Calculated properties

Crystal  Symmetry  Theory  Result  measured
InGeS3  P-31m, no. 162  HSE06  calculated smallest direct gap 2.65 eV  -
ordered Cd0.25Zn0.75S  Pmn21, no. 31  HSE06  calculated smallest direct gap 2.96 eV; ρ_calc 4.27 g/cm^3; energy above the convex hull of competing phases 8 meV/atom  Cd0.25Zn0.75S (alloy, P63mc): band gap 3.2 eV (film, optical absorption)
forsterite (Mg2SiO4)  Pnma, no. 62  HSE06  calculated smallest direct gap 6.73 eV  optical gap 7.5 eV (forsterite, single crystal, onset of absorption, possibly excitonic, band gap may be higher, optical transmission)
Sn3GeO8  P3221  HSE06  calculated smallest direct gap 3.76 eV  -
BiTeBr  P3m1, no. 156  HSE06  calculated smallest direct gap 1.75 eV  smallest direct gap 0.59 eV (absorption edge)
Th2N2S  P-3m1, no. 164  HSE06  calculated smallest direct gap 2.61 eV  -
Sn6SiO8  F-43m, no. 216  r²SCANh  calculated smallest direct gap 2.62 eV; calculated SOC-corrected band gap 2.28 eV; ρ_calc 5.21 g/cm^3; energy above the convex hull of competing phases 73 meV/atom  -
NaPdF3  Pnma, no. 62  HSE06  calculated smallest direct gap 3.85 eV  -
Cu2BeGeS4  I-4  HSE06  calculated smallest direct gap 2.33 eV  -
marcasite-type RuP2  Pnnm, no. 58  HSE06  calculated smallest direct gap 1.78 eV  -
RbYAs4O12  C2/c, no. 15  HSE06  calculated smallest direct gap 5.23 eV  -
KPd2O3  R-3m  HSE06  calculated smallest direct gap 2.25 eV; ρ_calc 5.02 g/cm^3; energy above the convex hull of competing phases -68 meV/atom  -
LaAs2  P21/c, no. 14  HSE06  calculated smallest direct gap 1.23 eV; calculated SOC-corrected band gap 0.41 eV; ρ_calc 6.37 g/cm^3; energy above the convex hull of competing phases -14 meV/atom  LaAs2 (high-temperature LaAs2 type (above 750 C), C2/c): density 6.389 g/cm³ (B2/b setting, gamma = 135.16 deg, X-ray diffraction)
ordered Mg0.5Hg0.5Te  I-42d, no. 122  HSE06  calculated smallest direct gap 1.56 eV  -
Bi2(SO4)3  C2/c, no. 15  HSE06  calculated smallest direct gap 6.05 eV  -
LaNb7O12  P21/c, no. 14  r²SCAN+rVV10  calculated smallest direct gap 0.61 eV  -
LiCaP  Pnma, no. 62  HSE06  calculated smallest direct gap 2.03 eV; ρ_calc 2.27 g/cm^3; energy above the convex hull of competing phases -78 meV/atom  -
chalcopyrite BeSiSb2  I-42d  HSEsol  calculated smallest direct gap 1.26 eV; calculated SOC-corrected band gap 0.65 eV; ρ_calc 4.89 g/cm^3; energy above the convex hull of competing phases 27 meV/atom  -
Cs2CeO3  Cmc21, no. 36  HSE06  calculated smallest direct gap 4.05 eV  -
Na2MgHf(PO4)2(SO4)  Cc  PBE0  calculated smallest direct gap 7.26 eV; calculated SOC-corrected band gap 7.20 eV; ρ_calc 3.54 g/cm^3; energy above the convex hull of competing phases 51 meV/atom  -
Al2SnTe  I-42d, no. 122  HSE06  calculated smallest direct gap 1.73 eV  -
LuAlO3 perovskite  -  HSE06  calculated smallest direct gap 7.72 eV; calculated SOC-corrected band gap 7.68 eV  -
MgGa2SiN4  Pmn21  HSE06  calculated smallest direct gap 4.54 eV; calculated SOC-corrected band gap 4.46 eV; ρ_calc 4.69 g/cm^3; energy above the convex hull of competing phases 5 meV/atom  -
bixbyite La2O3  -  HSE06  calculated smallest direct gap 5.09 eV  La2O3 (C-form, Ia-3): optical gap 5.6 eV (film, onset of strong absorption, UV absorption edge)